{"compound": "HfZrV2Si4", "space_group": "Pmm2", "method": "DFT (r2SCAN)", "cell parameter a [Å]": 3.550, "b lattice parameter [Å]": 7.322, "lattice constant c [Å]": 4.810, "ρ_calc [g/cc]": 6.428, "nearest-neighbor distance averaged over all atoms [Å]": 2.531, "distance from silicon to the closest atom in its first coordination shell [Å]": 2.450}
{"compound": "PdNiGe", "space_group": "Amm2", "method": "DFT (PBE)", "cell parameter a [Å]": 3.450, "b lattice parameter [Å]": 11.10, "lattice constant c [Å]": 6.542, "ρ_calc [g/cc]": 9.456, "nearest-neighbor distance averaged over all atoms [Å]": 2.422, "experiment": "PdNiGe (PbFCl type, P4/nmm): density 9.74 g/cm³ (X-ray density, X-ray diffraction)"}
{"compound": "W2NbCrN4", "space_group": "P3m1", "system": "(0001)-plane biaxial strain: +2%", "method": "DFT (r2SCAN)", "cell parameter a [Å]": 2.897, "lattice constant c [Å]": 22.23, "ρ_calc [g/cc]": 11.69, "nearest-neighbor distance averaged over all atoms [Å]": 2.149, "distance from tungsten to the closest atom in its first coordination shell [Å]": 2.136, "maximum first-shell W–neighbour separation r_max [Å]": 2.275}
{"compound": "VTaO4", "space_group": "Cmmm", "system": "(100)-plane biaxial strain: -1%", "method": "DFT (PBE)", "cell parameter a [Å]": 6.640, "b lattice parameter [Å]": 6.674, "lattice constant c [Å]": 3.006, "ρ_calc [g/cc]": 7.377, "nearest-neighbor distance averaged over all atoms [Å]": 1.999, "distance from vanadium to the closest atom in its first coordination shell [Å]": 2.002}
{"compound": "LiCuPbN2", "space_group": "P-4m2", "system": "at a pressure of 8 GPa", "method": "DFT (PBEsol)", "cell parameter a [Å]": 3.675, "lattice constant c [Å]": 4.424, "ρ_calc [g/cc]": 8.495, "nearest-neighbor distance averaged over all atoms [Å]": 2.131, "distance from lithium to the closest atom in its first coordination shell [Å]": 2.212, "maximum first-shell Li–neighbour separation r_max [Å]": 2.225}
{"compound": "La2Se2HI", "space_group": "Pmm2", "method": "DFT (PBEsol)", "cell parameter a [Å]": 4.005, "b lattice parameter [Å]": 4.097, "lattice constant c [Å]": 9.655, "ρ_calc [g/cc]": 5.908, "nearest-neighbor distance averaged over all atoms [Å]": 2.684, "distance from lanthanum to the closest atom in its first coordination shell [Å]": 2.255}
{"compound": "AgFeMo2O8", "space_group": "P2/c", "method": "PBE+U", "cell parameter a [Å]": 10.09, "b lattice parameter [Å]": 5.838, "lattice constant c [Å]": 5.008, "angle β between the conventional lattice vectors a and c [degrees]": 90.00}
{"compound": "Ga2AsBr", "space_group": "R3m", "system": "(0001)-plane biaxial strain: +0.5%", "method": "rev-vdW-DF2", "cell parameter a [Å]": 4.065, "lattice constant c [Å]": 23.86, "ρ_calc [g/cc]": 4.294, "nearest-neighbor distance averaged over all atoms [Å]": 2.568, "distance from bromine to the closest atom in its first coordination shell [Å]": 2.761, "maximum first-shell Br–neighbour separation r_max [Å]": 2.761}
{"compound": "HfZr3CN3", "space_group": "Amm2", "system": "-2.4% uniaxial strain along [001]", "method": "DFT (PBEsol)", "cell parameter a [Å]": 3.241, "b lattice parameter [Å]": 6.495, "lattice constant c [Å]": 8.917, "ρ_calc [g/cc]": 8.956, "nearest-neighbor distance averaged over all atoms [Å]": 2.222, "distance from nitrogen to the closest atom in its first coordination shell [Å]": 2.208}
{"compound": "SnGeS4", "space_group": "P2/m", "method": "PBE+D3(BJ)", "cell parameter a [Å]": 5.767, "b lattice parameter [Å]": 3.538, "lattice constant c [Å]": 6.151, "ρ_calc [g/cc]": 4.228, "nearest-neighbor distance averaged over all atoms [Å]": 2.463, "angle β between the conventional lattice vectors a and c [degrees]": 90.14}
{"compound": "Sc5InN6", "space_group": "C2/m", "system": "(100)-plane biaxial strain: +0.5%", "method": "DFT (PBEsol)", "cell parameter a [Å]": 10.51, "b lattice parameter [Å]": 3.203, "lattice constant c [Å]": 9.048, "ρ_calc [g/cc]": 5.118, "nearest-neighbor distance averaged over all atoms [Å]": 2.219, "distance from scandium to the closest atom in its first coordination shell [Å]": 2.194}
{"compound": "cuprite Cu2O", "method": "DFT-LDA", "cell parameter a [Å]": 4.170, "ρ_calc [g/cc]": 6.554, "nearest-neighbor distance averaged over all atoms [Å]": 1.806, "experiment": "a = 4.26 Å (cubic), density 6.1 g/cm³ (Cu2O type, 293 K, X-ray density)"}
{"compound": "Cu3Au-type Pt3Zn", "method": "DFT (PBEsol)", "cell parameter a [Å]": 3.875, "ρ_calc [g/cc]": 18.57, "nearest-neighbor distance averaged over all atoms [Å]": 2.740, "distance from platinum to the closest atom in its first coordination shell [Å]": 2.740, "maximum first-shell Pt–neighbour separation r_max [Å]": 2.740, "experiment": "a = 3.893 Å (L1_2, below about 800 C)"}
{"compound": "Ti3PtSi4", "space_group": "Pm", "system": "-1.6% biaxial strain in the (001) plane", "method": "DFT (PBEsol)", "cell parameter a [Å]": 4.849, "b lattice parameter [Å]": 3.658, "lattice constant c [Å]": 6.500, "ρ_calc [g/cc]": 6.497, "nearest-neighbor distance averaged over all atoms [Å]": 2.441, "distance from silicon to the closest atom in its first coordination shell [Å]": 2.403}
{"compound": "NaNbO3", "space_group": "Pna21", "method": "DFT-LDA", "cell parameter a [Å]": 5.438, "b lattice parameter [Å]": 5.360, "ρ_calc [g/cc]": 4.811, "experiment": "NaNbO3 (orthorhombic, Pbcm): density 4.55 g/cm³"}
{"compound": "LiZnSb", "space_group": "P6_3mc", "system": "-2.4% axial strain in the [010] direction", "method": "DFT-LDA", "cell parameter a [Å]": 4.263, "lattice constant c [Å]": 7.022, "ρ_calc [g/cc]": 5.733, "nearest-neighbor distance averaged over all atoms [Å]": 2.645, "distance from antimony to the closest atom in its first coordination shell [Å]": 2.603, "maximum first-shell Sb–neighbour separation r_max [Å]": 3.211, "experiment": "unstrained LiZnSb (GaGeLi type, P63mc): a = 4.431, c = 7.157 Å (diffractometer), density 5.222 g/cm³"}
{"compound": "TiTaGe2", "space_group": "Pmm2", "method": "DFT (PBEsol)", "cell parameter a [Å]": 2.958, "b lattice parameter [Å]": 4.210, "lattice constant c [Å]": 5.159, "ρ_calc [g/cc]": 9.668, "nearest-neighbor distance averaged over all atoms [Å]": 2.704}
{"compound": "YTaO4", "space_group": "Cmmm", "system": "at a pressure of 7.5 GPa", "method": "DFT (PBE)", "cell parameter a [Å]": 6.870, "b lattice parameter [Å]": 7.046, "lattice constant c [Å]": 3.211, "ρ_calc [g/cc]": 7.133, "nearest-neighbor distance averaged over all atoms [Å]": 2.019, "avg. NN distance at the Ta site (6 neighbors) [Å]": 2.012, "experiment": "YTaO4 (phase not stated) at ambient pressure: density 7.5 g/cm³ (Nb-activated phosphor)"}
{"compound": "HfCl4", "space_group": "P2/c", "system": "+1% axial strain in the [100] direction", "method": "PBE+D3(BJ)", "cell parameter a [Å]": 6.370, "b lattice parameter [Å]": 7.365, "lattice constant c [Å]": 6.183, "ρ_calc [g/cc]": 3.883, "nearest-neighbor distance averaged over all atoms [Å]": 2.377, "distance from chlorine to the closest atom in its first coordination shell [Å]": 2.308, "experiment": "HfCl4 (P2/c): a = 6.327, b = 7.377, c = 6.2 Å (diffraction, on the paper's own axes); unstrained HfCl4 (P2/c): density 3.9 g/cm³"}
{"compound": "TaMnB2", "space_group": "Amm2", "system": "(010)-plane biaxial strain: -0.75%", "method": "DFT (PBEsol)", "cell parameter a [Å]": 3.003, "b lattice parameter [Å]": 3.175, "lattice constant c [Å]": 8.081, "ρ_calc [g/cc]": 11.10, "nearest-neighbor distance averaged over all atoms [Å]": 2.028, "distance from boron to the closest atom in its first coordination shell [Å]": 1.785}
{"compound": "Cu5Co3", "space_group": "P-6m2", "system": "at a pressure of 12 GPa", "method": "DFT (PBE)", "cell parameter a [Å]": 3.946, "lattice constant c [Å]": 6.939, "ρ_calc [g/cc]": 8.775, "nearest-neighbor distance averaged over all atoms [Å]": 2.271, "distance from cobalt to the closest atom in its first coordination shell [Å]": 2.236, "maximum first-shell Co–neighbour separation r_max [Å]": 2.564}
{"compound": "GdSiNO2", "space_group": "P63/mcm", "method": "PBE+U", "cell parameter a [Å]": 7.185, "lattice constant c [Å]": 9.444}
{"compound": "HfNb3N4", "space_group": "R-3m", "system": "at a pressure of 4 GPa", "method": "DFT (PBEsol)", "cell parameter a [Å]": 3.103, "lattice constant c [Å]": 30.43, "ρ_calc [g/cc]": 10.08, "nearest-neighbor distance averaged over all atoms [Å]": 2.190, "distance from nitrogen to the closest atom in its first coordination shell [Å]": 2.174, "maximum first-shell N–neighbour separation r_max [Å]": 2.209}
{"compound": "InGa3O6", "space_group": "R3", "system": "(0001)-plane biaxial strain: -0.8%", "method": "DFT (PBEsol)", "cell parameter a [Å]": 5.094, "lattice constant c [Å]": 13.79, "ρ_calc [g/cc]": 6.750, "nearest-neighbor distance averaged over all atoms [Å]": 1.948, "distance from oxygen to the closest atom in its first coordination shell [Å]": 1.922, "maximum first-shell O–neighbour separation r_max [Å]": 2.259}
{"compound": "Zn2HfSnN4", "space_group": "Pc", "system": "at a pressure of 4 GPa", "method": "DFT (PBE)", "cell parameter a [Å]": 5.439, "b lattice parameter [Å]": 6.726, "lattice constant c [Å]": 5.885, "ρ_calc [g/cc]": 7.467, "nearest-neighbor distance averaged over all atoms [Å]": 2.050, "distance from tin to the closest atom in its first coordination shell [Å]": 2.067}
{"compound": "BiSbO4", "space_group": "Cmmm", "system": "+1.6% axial strain in the [001] direction", "method": "DFT (PBE)", "cell parameter a [Å]": 7.152, "b lattice parameter [Å]": 7.405, "lattice constant c [Å]": 3.363, "ρ_calc [g/cc]": 7.361, "nearest-neighbor distance averaged over all atoms [Å]": 2.078, "distance from antimony to the closest atom in its first coordination shell [Å]": 1.970}
{"compound": "CaPd2P2", "space_group": "I4/mmm", "system": "+2% biaxial strain in the (001) plane", "method": "DFT (PBEsol)", "cell parameter a [Å]": 4.198, "lattice constant c [Å]": 9.442, "ρ_calc [g/cc]": 6.285, "nearest-neighbor distance averaged over all atoms [Å]": 2.486, "distance from phosphorus to the closest atom in its first coordination shell [Å]": 2.183, "maximum first-shell P–neighbour separation r_max [Å]": 2.453, "experiment": "unstrained CaPd2P2 (ThCr2Si2 type, I4/mmm): a = 4.147 Å (X-ray powder diffraction)"}
{"compound": "willemite-II Si3N4", "space_group": "I-43d", "system": "(111)-plane biaxial strain: +2.4%", "method": "DFT (PBEsol)", "cell parameter a [Å]": 6.540, "ρ_calc [g/cc]": 3.334, "nearest-neighbor distance averaged over all atoms [Å]": 1.761, "distance from nitrogen to the closest atom in its first coordination shell [Å]": 1.758, "maximum first-shell N–neighbour separation r_max [Å]": 1.781, "out-of-plane strain normal to (111) [%]": -0.988, "experiment": "unstrained Si3N4 (phase not stated): density 3.18 g/cm³ (ceramic, >99% pure)"}
{"compound": "Co4FePt3", "space_group": "I4/mmm", "system": "(001)-plane biaxial strain: +2%", "method": "DFT (PBEsol)", "cell parameter a [Å]": 5.354, "lattice constant c [Å]": 7.064, "ρ_calc [g/cc]": 14.38, "nearest-neighbor distance averaged over all atoms [Å]": 2.589, "distance from iron to the closest atom in its first coordination shell [Å]": 2.589, "maximum first-shell Fe–neighbour separation r_max [Å]": 2.677}
{"compound": "LaIn3", "space_group": "Pm-3m", "method": "DFT (PBEsol)", "cell parameter a [Å]": 4.705, "ρ_calc [g/cc]": 7.704, "nearest-neighbor distance averaged over all atoms [Å]": 3.327, "experiment": "a = 4.739 Å"}
{"compound": "CoCuAl", "space_group": "Fmmm", "method": "DFT (PBEsol)", "cell parameter a [Å]": 4.596, "b lattice parameter [Å]": 7.740, "lattice constant c [Å]": 8.359, "ρ_calc [g/cc]": 6.677, "nearest-neighbor distance averaged over all atoms [Å]": 2.319}
{"compound": "SrSnTi2Se6", "space_group": "P4/mmm", "system": "at a pressure of 1.5 GPa", "method": "DFT (PBE)", "cell parameter a [Å]": 4.970, "lattice constant c [Å]": 9.932, "ρ_calc [g/cc]": 5.253, "nearest-neighbor distance averaged over all atoms [Å]": 2.685, "distance from strontium to the closest atom in its first coordination shell [Å]": 3.514, "maximum first-shell Sr–neighbour separation r_max [Å]": 3.559}